Computed values

LDA predicts that O2 Sn1 Zn1 (space group Cmc21) has a harmonic mean of the directional hole effective masses of 0.560 mₑ.
LDA predicts that ZnSiN2 (space group P3m1) has a bulk elastic modulus of 195 GPa.
MACE-MPA-0 (machine-learned potential) gives Co4 Fe5 Ni1 (space group R-3m) a lowest q = 0 optical phonon frequency ν_opt (minus sign if imaginary) of 111.9 cm⁻¹.
In the lab, MgCO3 (R-3c) shows a = 4.635, c = 15.034 Å (magnesite, 298 K, X-ray powder diffraction) and a density of 2.958 g/cm³ (magnesite). PBE gives magnesite (magnesium carbonate) a length of lattice vector a of 4.685 Å, a lattice constant c of 15.18 Å, a ρ_calc of 2.912 g/cm³, an avg. NN distance rNN of 1.463 Å, a minimum first-shell coordination distance d_min of Mg of 2.126 Å and a longest Mg bond length in the first coordination shell of 2.126 Å.
r²SCAN predicts that Mg3ZnTe4 (space group Cmmm) (+1.5% uniaxial strain along [001]) has an E_strain of 1.351 meV/atom and a uniaxial tensile stress (negative in compression) of 1.121 GPa.
r2SCAN+rVV10 predicts that InSbTe3 (space group R3m) (remark: doubtful) has a DOS near EF (about ±0.2 eV) of 0.115 states/eV per atom.
LDA gives Ta2VC3 (space group C2/c) a DOS near EF (about ±0.4 eV) of 0.439 states/eV per atom.
Measurements on SrSnO3 (Pnma) find a band gap of 3.9 eV (powder, 295 K, UV-Vis-NIR reflectance). HSE06@PBE gives cubic SrSnO3 (space group Pm-3m) a calculated band gap of 2.7 eV.
r2SCAN+rVV10 predicts that Ge1 Hf2 O8 Sn1 (space group Immm) has a volume per atom of 12 A^3/atom.
PBEsol gives Bi1 Li2 O6 V1 (space group R3) a formation enthalpy of -1.8 eV/atom.
PBEsol gives SnSiO4 (space group Pc) (+1% uniaxial strain along [010]) (remark: doubtful) a harmonic mean of the directional hole effective masses of 5.202 mₑ.
PBE+D3(BJ) predicts that Bi1 Cl1 I2 Sb2 (space group Pmc21) has a volume per atom of 34 A^3/atom.
SCAN predicts that TaSi2 (space group I4/mmm) (on the lattice of WSi2) has a DOS near EF (about ±0.2 eV) of 0.261 states/eV per atom.
As measured, Ag1 Au1 Cl6 Cs2 (Fm-3m) has a volume of 28.53 Å³/atom (diffraction). PBEsol gives Ag1 Au1 Cl6 Cs2 (space group Fm-3m) a volume per atom of 26 A^3/atom.
PBE predicts that aluminum tantalate (space group C2/m) (+0.75% (001) biaxial strain) (remark: doubtful) has an electron effective mass m* of 1.32 mₑ.
r2SCAN+D3(BJ) gives Cu2 In1 Lu1 O4 (space group P-3m1) (remark: doubtful) a harmonic mean of the directional hole effective masses of 3.271 mₑ.
PET-MAD-S 1.6 (machine-learned potential) predicts that CsCl-type TiRh (remark: doubtful: the cell is unstable against strain in DFT) has a Voigt–Reuss–Hill shear modulus of 20.28 GPa, a modulus of elasticity (Hill average) of 58.42 GPa, a C11 of 166.6 GPa, a C12 of 161.1 GPa, a C44 of 55.12 GPa and a Poisson's ratio (Hill) of 0.440.
r²SCAN predicts that Hf1 S4 Sn1 (space group Cmmm) has a DOS near EF (about ±0.2 eV) of 0.041 states/eV per atom.
WC gives niobium nitride (space group Fm-3m) (remark: doubtful) a DOS near EF (about ±0.2 eV) of 0.436 states/eV per atom.
PBEsol predicts that Hf1 N2 Zr1 (space group P4mm) (+1% (001) biaxial strain) has a DOS near EF (about ±0.4 eV) of 0.312 states/eV per atom and a mean in-plane stress σ∥ (positive = tensile) of 6.175 GPa.
PBE gives cubic perovskite strontium zirconate an average high-frequency dielectric constant of 4.587, a mean long-wavelength refractive index of 2.142 and a birefringence n∥ − n⊥ relative to the optic axis of 0.000.
rev-vdW-DF2 gives Pt2 S1 Se1 Te2 (space group Pm) (+1% (001) biaxial strain) a volume per atom of 22 A^3/atom.
HSE06@PBE predicts that a 2D sheet of indium monoselenide has a calculated direct band gap of 2.103 eV.
PBEsol predicts that Na1 Sb1 Te2 (space group R-3m) (ε_[0001] = +1.2%, uniaxial) has an average transverse strain of -0.299 %.
mBJ gives lithium manganese arsenate (space group I-4) a total magnetic moment per atom of 0.7 Bohr magnetons per atom.
PBEsol predicts that Al2 In1 N3 (space group P3m1) (ε_[1-100] = -2%, uniaxial) has a volume per atom of 12 A^3/atom.
PBE gives Zr3MoSe4Te4 (space group P3m1) a DOS near EF (about ±0.4 eV) of 0.476 states/eV per atom.
optB88-vdW gives Hf4 Se5 Te3 (space group Cm) (ordering with Cm symmetry, 46% of pairs unlike) (remark: doubtful: it includes the strain energy of another functional's geometry) an energy relative to the Cm ordering with 33% unlike pairs of -3.301 meV/atom.
HSE06@PBE predicts that In2GaAlS6 (space group R3) has a calculated band gap of 1.6 eV.
SevenNet-0+D3(BJ) (machine-learned potential) gives Al1 La2 O6 Y1 (space group R-3) a lowest q = 0 optical phonon frequency ν_opt (minus sign if imaginary) of 86.61 cm⁻¹.
PBE predicts that Pb4 S4 Se1 Sn1 (space group R3m) (-2.4% (11-20) biaxial strain) has a perpendicular strain ε⊥ along the (11-20) normal of 1.845 %.
MACE-MPA-0 (machine-learned potential) predicts that Ge1 O6 Sc2 Zn1 (space group P-6m2) has a formation enthalpy of -2.5 eV/atom.